## rhombohedral indium aluminum nitride InAlN2 in R-3m, No. 166, (0001)-plane biaxial strain: -0.5%
HSE06@PBE results
calculated Eg^dir: 3.560 eV
observed: Al0.5In0.5N (alloy, wurtzite, P63mc): optical gap 2.56 eV (film, sputtered on sapphire, degenerate n-type 10^20-10^21 cm-3, Burstein-Moss shifted)

## hexagonal indium gallium aluminum sulfide In2GaAlS6 in P-6m2, No. 187, pressurized to 1.5 GPa
LAK results
calculated Eg^dir: 1.293 eV

## tetragonal gallium aluminum antimonide GaAlSb2 in P-4m2, No. 115
PBE0 results
calculated Eg^dir: 1.905 eV

## tetragonal titanium tungsten oxide TiWO5 in I4mm, No. 107, pressurized to 5 GPa
DFT (PBE) results
calculated Eg^dir: 0.807 eV

## tetragonal strontium zirconium titanium oxide Sr2ZrTiO6 in I4/m, No. 87, (110)-plane biaxial strain: +3%
DFT (PBEsol) results
calculated Eg^dir: 2.422 eV

## orthorhombic MgSO4 in Cmcm, No. 63, under uniaxial strain of -0.75% in the [010] direction
DFT (r2SCAN) results
calculated Eg^dir: 6.755 eV

## HfSnS2Se2, nanosheet, uniaxial strain of +1.5% in the sheet plane, transverse to the shortest primitive vector
hybrid DFT (HSE06) results
calculated Eg^dir: 1.035 eV

## 2H-SnS2, sheared by +2.25% between the [11-20] and [0001] axes
GW (G0W0@PBE) results
calculated Eg^dir: 2.495 eV
observed: unstrained SnS2 (CdI2 type (C6), P-3m1): smallest direct gap 2.88 eV (direct transition, optical absorption)

## Ga2AlAs3 in P3m1, +2% uniaxial strain along [11-20], other dimensions held
GW (G0W0@PBE) results
calculated Eg^dir: 0.941 eV

## monoclinic indium gallium nitride InGaN2 in Cm, No. 8
GLLB-SC results
calculated Eg^dir: 1.280 eV
observed: In0.5Ga0.5N (alloy, wurtzite, P63mc): band gap 1.75 eV (film, 295 K, optical absorption)

## rock-salt GaN in Fm-3m
HSE03 results
calculated Eg^dir: 3.874 eV
observed: GaN (2H, P63mc): band gap 3.39 eV (direct)

## rhombohedral indium aluminum oxide InAlO3 in R3c, No. 161
HSE06@PBE results
calculated Eg^dir: 3.806 eV